When CsSrCl3 (space group Cm) (+0.75% uniaxial strain along [100]) is calculated with optB88-vdW (remark: doubtful), the mean atomic volume is 36.2 Å^3/atom.

We ran PBEsol on Hf₂ZrTiO₈ (space group C222, no. 21) (biaxially strained by +1.5% in the (001) plane) and found that its minimum optical phonon frequency ω_min at the Γ point (imaginary modes negative) is 100.2 1/cm.

We ran WC on beta-FeB (space group Pnma) and found that its magnetic moment is 0.57 μ_B/atom. As measured, it has a saturation moment per atom of 0.56 μB (FeB type, bulk magnetic measurements).

We ran PET-OMat-S (machine-learned potential) on W₅Ta (space group Cmmm, no. 65) and found that its bulk modulus B_0 is 276 GPa.

When La₂BiInO₆ (space group P6̄m2, no. 187) is calculated with TPSS, the conduction-band effective mass is 0.69 m_0.

We ran PBE on W₅MoN₆ (space group P6̄m2, no. 187) (biaxially strained by +0.5% in the (0001) plane) and found that its lattice constant a is 2.885 Å, its unit-cell edge length c is 17.36 Å, its theoretical density is 14.59 g cm⁻³, its mean NN distance is 2.193 Å, its min. Mo–1NN distance is 2.244 Å and its distance from molybdenum to the furthest atom in its first coordination sphere is 2.244 Å.

We ran PBE on a sheet of GeS (remark: doubtful: it relaxed to a cell whose proportions differ from the given one's by over 8%; without LO-TO splitting) and found that its highest Γ-point phonon frequency is 336 1/cm.

When CuMnSb (space group I4̄m2, no. 119) (biaxially strained by +1% in the (100) plane) is calculated with rev-vdW-DF2, the largest local magnetic moment (spin contribution) is 3.891 μB. Measurements on unstrained CuMnSb (F-43m) find an ordered moment of 3.8 μB (single crystal, for Mn, single-crystal neutron diffraction at low temperature).

We ran revTPSS on half-Heusler YNiSb and found that its calculated direct band gap is 1.238 eV.

We ran r2SCAN on CeRu₂Si₂ (space group I4/mmm, no. 139) (biaxially strained by -0.5% in the (001) plane) and found that its minimum optical phonon frequency ω_min at the Γ point (imaginary modes negative) is 118.5 1/cm.

We ran r2SCAN+rVV10 on TiGeSi (space group F222, no. 22) and found that its mean atomic volume is 14.8 Å^3/atom.

When Fe₃Mn (space group R3̄m, no. 166) is calculated with MEAM (force field), the minimum optical phonon frequency ω_min at the Γ point (imaginary modes negative) is 90.63 1/cm.

When scheelite-type silver(I) perrhenate (biaxially strained by +3.6% in the (100) plane) is calculated with WC, the elastic strain energy is 7.372 meV/atom and the average in-plane stress (σ_xx + σ_yy)/2 (tensile > 0) is 2.144 GPa.

We ran PBEsol on a two-dimensional (2D) nanosheet of stannic sulfide and found that its E_vac − E_VBM is 6.73 eV.

When In₅GaN₆ (space group Cm, no. 8) is calculated with GFN1-xTB (tight binding), the mean atomic volume is 16.5 Å^3/atom.

We ran PBE on a two-dimensional (2D) nanosheet of SnGePCl (+1.5% in-plane biaxial strain) (remark: doubtful) and found that its orientationally averaged effective hole mass (harmonic average) is 0.330 m_0.

When Y2InGaO6 (space group P-6m2) is calculated with HSEsol, the calculated band gap is 3.83 eV.

We ran PBE on CdZn₃Te₄ (space group P3m1, no. 156) (under uniaxial strain of +0.5% in the [0001] direction) and found that its mean lateral strain ε_lat is -0.117 %.

We ran PBEsol on InAlSb₂ (space group P4̄m2, no. 115) (under uniaxial strain of +2.4% in the [001] direction) and found that its lattice constant a is 4.437 Å, its unit-cell edge length c is 6.453 Å, its theoretical density is 5.036 g cm⁻³, its mean NN distance is 2.715 Å, its min. Al–1NN distance is 2.685 Å and its distance from aluminum to the furthest atom in its first coordination sphere is 2.685 Å.

When a two-dimensional (2D) nanosheet of MnBi₂S₄ is calculated with LDA, the E_vac − E_VBM is 5.62 eV.

When MgGeO3 (space group I4/mcm) is calculated with MACE-MPA-0 (machine-learned potential), the E_form is -2.01 eV/atom. When MgGeO3 (phase not stated) is measured, the formation enthalpy is -1208.3 kJ/mol (298 K).

We ran HSE06@PBE on β-NaS (space group P63/mmc) (+1% biaxial strain in the (0001) plane, other dimensions held) and found that its calculated band gap is 2.39 eV.

We ran LDA on Cs2SnCdCl6 (space group P4/mmm) (at 8 GPa) and found that its DOS within ~0.2 eV of E_F is 0.041 states/eV per atom.

We ran rev-vdW-DF2 on WMo₃O₈ (space group P6̄m2, no. 187) (uniaxially strained by +2% along [11̄00], zero transverse strain) and found that its conduction-band effective mass is 0.65 m_0.

When Al₃As₂Sb (space group P3m1, no. 156) (biaxially strained by -4.5% in the (112̄0) plane) is calculated with PBE, the mean atomic volume is 24.2 Å^3/atom.

We ran PBE+D3(BJ) on W₃MoS₄Se₄ (space group P3m1, no. 156) and found that its calculated direct band gap is 0.984 eV.

When ScBiAl₂O₆ (space group P4/mmm, no. 123) is calculated with MACE-MPA-0 (machine-learned potential), the Hill-averaged shear modulus G_H is 104.2 GPa, the polycrystalline Young's modulus (Hill) is 265.2 GPa, the elastic stiffness constant C11 is 309.6 GPa, the elastic stiffness constant C12 is 141.2 GPa, the elastic stiffness constant C13 is 129.8 GPa and the elastic stiffness constant C33 is 326.9 GPa.

When ScHF2 (space group P4/mmm) is calculated with PBEsol, the calculated band gap is 2.94 eV.

We ran PBEsol on HgMg₂SeTe₂ (space group P3m1, no. 156) (biaxially strained by +1.2% in the (0001) plane) and found that its elastic strain energy is 1.997 meV/atom and its average in-plane stress (σ_xx + σ_yy)/2 (tensile > 0) is 0.856 GPa.

When Pt₄SSe₃Te₄ (space group P3m1, no. 156) is calculated with PBE+D3(BJ), the lattice constant a is 3.898 Å, the unit-cell edge length c is 19.48 Å, the theoretical density is 10.11 g cm⁻³, the mean NN distance is 2.598 Å, the min. Se–1NN distance is 2.552 Å and the distance from selenium to the furthest atom in its first coordination sphere is 2.579 Å.

We ran PBE on Hf2Zr2NbN5 (space group I4/mmm) (at 10 GPa) and found that its mean atomic volume is 11.3 Å^3/atom.

We ran PBE on CdZn7Te8 (space group R3m) (-1% biaxial strain in the (0001) plane) and found that its mean atomic volume is 29.9 Å^3/atom.